First-principles data

Q: What does HSEsol, of the electrons alone, at long wavelengths give for orthorhombic Rb₂SnO₃ [No. 63]?
A: The Δn is 0.075 and the RI is 1.722.

Task: estimate the r²SCAN result for CaP2 [I4122].
Answer: heat of formation -0.7 eV per atom

Q: What does r²SCAN give for the (221) surface of Ni3In [Pm-3m]?
A: The workfunction is 4.4 eV.

Q: What does HSEsol give for rhombohedral MgHgO₂ [No. 166]?
A: The electronic dielectric constant is 4.54, the minimum optical phonon frequency at q = 0 is 140 cm^-1 and the maximum zone-center phonon frequency with LO-TO splitting is 782 cm^-1.

Task: estimate the r²SCAN result for trigonal LaCrTeO₆ [No. 163].
Answer: max. atomic moment 2.40 μ_B, saturation magnetization 0.00 T and energy gain of the FM state over the most stable alternative spin configuration -7 meV per magnetic atom

Task: estimate the HSE result for cristobalite-like BPO₄.
Answer: calculated E_gap 9.4 eV

Q: What does r²SCAN give for tetragonal AgZn₂InTe₄ [No. 121]?
A: The r2SCAN ω_min over optical modes at Γ and cell-doubling modes is 33 cm^-1.

Q: What does r2SCAN+rVV10 give for the (001) surface of Y3HgTe2 [Immm]?
A: The workfunction is 3.4 eV.

Task: estimate the Boltzmann equation in r2SCAN+rVV10 result for LiLuTeS [P3m1].
Answer: relative coherence contribution to the lattice thermal conductivity at 300 K (BTE, r2SCAN) 0.45 %, ratio of maximum to minimum directional lattice thermal conductivity at 300 K from the Boltzmann transport equation with the r2SCAN functional 3.04, lattice thermal conductivity along the least conductive direction at 300 K (BTE, r2SCAN) 4.09 W/(m K), mean relative phonon linewidth at 300 K (BTE, r2SCAN) 1.12 % and mean phonon thermal conductivity κ_ph at 300 K calculated using r2SCAN with van der Waals corrections 9.65 W/(m K)

Q: What does HSE give for cubic Sr₃CaTi₄O₁₂ [No. 229]?
A: The calculated E_gap is 3.4 eV.

Task: estimate the r²SCAN result for cubic Co₂GaGe [No. 225].
Answer: shear modulus of elasticity 56 GPa and Young's modulus 152 GPa

Q: What does r²SCAN give for WC-type MoP?
A: The compression modulus is 230 GPa.
As measured, it has a bulk modulus of 213 GPa (WC-type hexagonal, powder, 300 K, high-pressure synchrotron XRD).

Q: What does HSE give for Cu2CdCl4 [I-42m]?
A: The calculated lowest direct bandgap is 2.54 eV, the crystallographic density D_x is 3.65 g/cm3 and the E_hull (compound itself excluded from the hull) is 21 meV atom⁻¹.

Task: estimate the r2SCAN+rVV10 result for NbFeSb [F-43m].
Answer: compression modulus 184 GPa

Task: estimate the r²SCAN result for willemite-type Zn₂GeO₄.
Answer: average sound velocity v_m 2.78 km/s, maximum sound velocity over all directions 6.87 km/s, speed of the slowest acoustic mode in its slowest direction 2.24 km/s, polycrystalline acoustic impedance 27.8 MRayl and κ_min (Cahill, 300 K) 0.93 W/(m K)

Q: What does r²SCAN give for wurtzstannite Cu₂ZnGeS₄?
A: The electronic dielectric constant is 7.74, the minimum optical phonon frequency at q = 0 is 63 cm^-1, the maximum zone-center phonon frequency with LO-TO splitting is 395 cm^-1 and the mean wavenumber of the polar vibrational modes is 204 cm^-1.
When Cu2ZnGeS4 (phase not stated) is measured, the electronic permittivity is 6.3 (Sellmeier extrapolation to infinite wavelength, spectroscopic ellipsometry).